1. ordered Cd0.8Hg0.2O (space group #12), S-for-O substitution (S_O) (next to 6 Cd), 1 of 15 replaced: LDA (remark: doubtful: it includes the strain energy of another functional's geometry) substitution energy E_sub 1.7 eV
2. PtGaGe (space group F-43m), (110) surface, 10.5 Å film: HSE12s+SOC E_vac − E_F 4.8 eV
3. TaPd6Zn (space group P4/mmm), neutral Pd vacancy (next to 8 Pd and 4 Zn), 32-atom cell: HSE06 density of states within about 0.4 eV of the Fermi energy 0.219 states/eV per atom
4. Cu2CrSe4 (space group #121), isolated sheet, 1 layer thick: HSE06 calculated minimum direct band gap 1.355 eV
5. PbCdSn2Se4 (space group #47), neutral antisite Cd on the Sn sublattice (Cd_Sn), calculated in a cell of 32 atoms: r²SCAN0 (remark: doubtful: the k-mesh, or the interpolation on it, may be too coarse) calculated max. energy gap near E_F 0.334 eV
6. Mg3Nb6O11 (space group #164), Ga-for-Mg substitution (Ga_Mg) (4-fold site), 1 of 6 replaced: HSE06 substitution energy E_sub 3.3 eV
7. orthorhombic CaFeO3 (100) surface, 7.9-Å-thick slab: HSE06 magnetic moment per atom 0.8 μB/atom
8. ordered AgTe0.5S0.5 (110) surface (space group #36), 4.1-Å-thick slab: PBEsol EA 3.8 eV
9. SrPtAu11 (space group #2), neutral Au vacancy defect (Vac_Au) (site 7 of 7), calculated in a cell of 26 atoms: PBEsol density of states within about 0.4 eV of the Fermi energy 0.294 states/eV per atom
10. WAl5 (space group P6322), Pb substituting for Al (site 1 of 3), 1 in 40: SG4 (remark: doubtful: it includes the strain energy of another functional's geometry) substitution energy E_sub 2.4 eV
11. MgPd5Zn2 (100) surface (space group #139), 8.2-Å-thick slab: PBEsol density of states within about 0.2 eV of the Fermi energy 0.262 states/eV per atom
12. IrRhIn2 (space group Fm-3m), (110) surface, 9.1 Å film: PBEsol surface energy σ 1.3 J/m²
13. TiV2Mo (110) surface (space group #225), 4.3-Å-thick slab: LDA E_vac − E_F 4.0 eV
14. Mg2GePbP4 (space group #82): r²SCAN Hill-averaged shear modulus G_H 29.81 GPa, Young's modulus (Voigt–Reuss–Hill average) 77.18 GPa, C11 90.64 GPa, C12 48.15 GPa, C13 50.66 GPa, C33 83.16 GPa
15. TaNb2W5 (space group #139), neutral W vacancy defect (Vac_W) (next to 4 Nb, 2 Ta and 2 W), 32 atoms per supercell, pure elements as reference: r²SCAN+SOC (remark: doubtful: it includes the strain energy of another functional's geometry) E_f 3.5 eV
16. CoPtNi2Al4 (space group P4mm), (110) surface, 4.1 Å film: PBEsol maximum local spin moment 0.767 μB
17. ordered Ga0.2Al0.8Sb (100) surface (space group #119), 8.7-Å-thick slab: PBEsol ionization energy 4.8 eV
18. WCo3 (100) surface (space group #59), 4.0-Å-thick slab: r²SCAN E_vac − E_F 5.0 eV
19. rhombohedral LaGaO3: MN12-SX calculated max. energy gap near E_F 5.901 eV, calculated energy gap between occupied and unoccupied states 5.901 eV; vs observed: LaGaO3 (Pnma): band gap 4.4 eV
20. Sr2CaPt7Si2 (space group #12), neutral Pt vacancy defect (Vac_Pt) (site 2 of 3), calculated in a cell of 36 atoms: PBEsol density of states within about 0.4 eV of the Fermi energy 0.373 states/eV per atom
21. W4Ni9 (space group #166): MEAM (force field) (remark: doubtful: it relaxed to a cell whose proportions differ from the given one's by over 8%) average volume per atom 12 Å^3/atom
22. ZrFeSb (space group P63mc), (11-20) surface, 10.8 Å film: PBEsol (remark: doubtful) magnetic moment per atom 0.3 μB/atom
23. ordered Hf0.75Ti0.25O2 (space group #215), neutral native Ti interstitial (Ti_i), 24 atoms per supercell, pure elements as reference: r²SCAN E_f 2.2 eV
24. Hf2MoO6 (space group #2), vanadium-for-Mo substitution, 1 of 4 replaced: HSE06 calculated energy gap between occupied and unoccupied states 1.066 eV, net spin magnetic moment per cell 7 μB, maximum local spin moment 1.791 μB
25. ZrTiAs, (100) film, about 8 Å thick, with Sc for the outermost Ti: r²SCAN density of states within about 0.2 eV of the Fermi energy 0.729 states/eV per atom, degree of spin polarisation around E_F 17.39 %, maximum local spin moment 0.825 μB
26. Hf4SSe3Te4 (space group Pm), Sc substituting for Hf (site 3 of 4), 1 in 8: r²SCAN+D3(BJ) unit-cell parameter a 6.677 angstrom, unit-cell parameter b 3.821 angstrom, lattice constant c 13.10 angstrom, average nearest-neighbor distance at the 6-coordinate dopant site 2.759 angstrom, relative change in volume per atom -0.660 %
27. TaVO5 (space group P4/n): HSE06 average volume per atom 13 Å^3/atom; vs observed: TaVO5 (Pnma): volume 16.19 Å³/atom (diffraction)
28. Ag2HfCl6 (space group #162), isolated sheet, 2L: mTASK calculated E_g 3.8 eV
29. La3Al2I2 (space group #2), neutral antisite Al on the I sublattice (Al_I) (next to 5 La), calculated in a cell of 28 atoms: r²SCAN+D3(BJ) density of states within about 0.4 eV of the Fermi energy 0.659 states/eV per atom
30. Ir3InAl2 (110) surface (space group #123), 4.2-Å-thick slab: MS1 density of states within about 0.2 eV of the Fermi energy 0.825 states/eV per atom
31. SrBi2O4 (space group #12), Br-for-O substitution (Br_O) (site 3 of 4), 1 of 16 replaced: MN15-L calculated max. energy gap near E_F 2.788 eV, calculated energy gap between occupied and unoccupied states 0.000 eV
32. GaAlAsSb (space group #8): PBEsol B_0 71 GPa